Calculated properties

A neutral Zr self-interstitial (Zr_{i}) in HfZrO4 [P-4m2] (24-atom cell, chemical potentials of the pure elements) was studied in PET-OMat-S (machine-learned potential), where its defect formation enthalpy ΔHf equals 3.86 eV. Within DFT (PBE), NaLi7HfO6 [P1] is found to have a cell volume per atom of 9.7 Å^3/atom. CuInTe2 [I-42d] was studied in RPBE, where its cell volume per atom equals 33.5 Å^3/atom. Experiment gives it a volume of 29.33 Å³/atom (diffraction). the Sn2GeSeTe2 (11-20) surface [P3m1] (4.3 Å thick film) was studied in PET-OMat-S (machine-learned potential), where its surface formation energy equals 0.15 J/m2. Na4ZrSnSe6 [P1] was studied in DFT (PBE) (remark: doubtful: it includes the strain energy of another functional's geometry), where its excess enthalpy over a mechanical mixture of P-1 Na2SnSe3 and P-1 Na2ZrSe3 equals 8.297 meV per atom. the W4Mo (0001) surface [R-3m] (18.2 Å thick film) was studied in r2SCAN meta-GGA, where its surface formation energy equals 3.79 J/m2. The (11-20) surface of MgCdTe2 [R3m] (4.6 Å film) was studied in r2SCAN meta-GGA, where its surface formation energy equals 0.28 J/m2. PbCdSnTe3 [P3m1] was studied in rev-vdW-DF2, where its density of states within about 0.4 eV of the Fermi energy equals 0.187 states/eV per atom. Fe3CoPdNi [Amm2] was studied in DFT (PBE), where its net spin moment equals 1.77 μ_B/atom. Ge substituting for P in zinc-blende BP [F-43m] (1 in 27) was studied in PET-OMat-S (machine-learned potential), where its energy of substitution equals 2.03 eV. The (10-10) surface of wurtzite InN [P63mc] (12.3 Å film) was studied in r2SCAN+D3(BJ)-ATM, where its surface formation energy equals 1.59 J/m2. Within r2SCAN meta-GGA, GeSi5 [P2_1/m] is found to have a formation energy of 0.01 eV per atom. Within DFT-LDA, SnGe5Si2 [R3m] is found to have a density of states within about 0.4 eV of the Fermi energy of 0.076 states/eV per atom. K2AgAs [Cmcm] was studied in DFT (PBE) (remark: doubtful), where its ⟨ε∞⟩ equals 6.958 and its mean long-wavelength refractive index equals 2.638. Mo2SSe3 [Imm2] was studied in r2SCAN+D3(BJ), where its unit-cell parameter a equals 3.268 Å, its b lattice parameter equals 25.72 Å and its lattice constant c equals 5.658 Å. Within DFT-LDA, the RuNiAl6 (11-20) surface [P-6m2] (8.4 Å thick film) is found to have a ⟨dNN⟩ of 2.428 Å, a film thickness (nucleus to nucleus) of 6.704 Å and a minimum distance between any two atoms of 2.277 Å. Within DFT (PBEsol), RhNiAl2 [P4/mmm] is found to have a density of states within about 0.2 eV of the Fermi energy of 0.414 states/eV per atom and a mean magnitude of the group velocity on the Fermi surface of 4.838 10⁵ m/s. YScNb2O8 [P2] was studied in r2SCAN meta-GGA, where its cell volume per atom equals 12.0 Å^3/atom. NbW2Mo2 [Fmmm] was studied in DFT (PBEsol), where its density of states within about 0.2 eV of the Fermi energy equals 0.493 states/eV per atom. A neutral interstitial F atom (F_{i}) in Bi2GeO5 [Cmc2_1] (32-atom cell, chemical potentials of the pure elements) was studied in r2SCAN meta-GGA, where its defect formation enthalpy ΔHf equals -0.85 eV. the NiFe (100) surface [C2/m] (16.5 Å thick film) was studied in revPBE (remark: doubtful: it includes the strain energy of another functional's geometry), where its surface formation energy equals 1.75 J/m2. the ThRh2 (10-10) surface [P6_3/mmc] (8.1 Å thick film) was studied in r2SCAN meta-GGA, where its surface formation energy equals 1.63 J/m2. In replacing Hf (In_{Hf}) in HfSe2 [P-3m1] (-1.5% biaxial strain in the (0001) plane, 1/9 doping) was studied in SevenNet-0 (machine-learned potential) (remark: doubtful: it includes the strain energy of another functional's geometry), where its energy of substitution equals 2.91 eV. Within DFT (PBE), a neutral Al interstitial in GaAl5N6 [Cm] (24-atom cell) is found to have a maximum atomic displacement in the host lattice of 1.843 Å. Within r2SCAN meta-GGA, the MgZnO2 (11-20) surface [R-3m] (7.5 Å thick film) is found to have an E_vac − E_VBM of 4.88 eV. Within PBE+D3(BJ), a sheet of VSnS3Se [Cm] (1 layer) is found to have a formation energy of -0.49 eV per atom. A neutral O vacancy (site 2 of 6) in Hf3ZrO8 [Pmm2] (24-atom cell) was studied in DFT (PBEsol), where its theoretical largest spacing between adjacent energy levels near the Fermi level equals 2.524 eV and its theoretical energy separation between the highest filled and lowest empty states equals 0.899 eV. The (110) surface of Ba2YNbO6 [Fm-3m] (6.0 Å film) was studied in r2SCAN meta-GGA, where its E_vac − E_VBM equals 5.19 eV. Within PBE+D3(BJ), a neutral H monovacancy (V_{H}) in Sr2H2ClBr [P4mm] (24-atom supercell) is found to have a net magnetic moment of the simulation cell (spin only) of 1 μB and a maximum spin magnetic moment on a single atom of 0.290 μB. Within PBE+D3(BJ), Sb replacing Sn (Sb_{Sn}) (site 2 of 2) in HfTiSn2S8 [P1] (substitution level 1/4) is found to have a density of states within about 0.4 eV of the Fermi energy of 0.145 states/eV per atom. Within DFT-LDA, an ultrathin sheet of tetradymite-type Sb2SeTe2 (3-layer-thick film) is found to have a conduction band minimum below the vacuum level of 4.49 eV. Within r2SCAN meta-GGA, a neutral H interstitial in Mg2AsH [P4/mmm] (32-atom cell) (remark: doubtful) is found to have a density of states within about 0.4 eV of the Fermi energy of 0.121 states/eV per atom.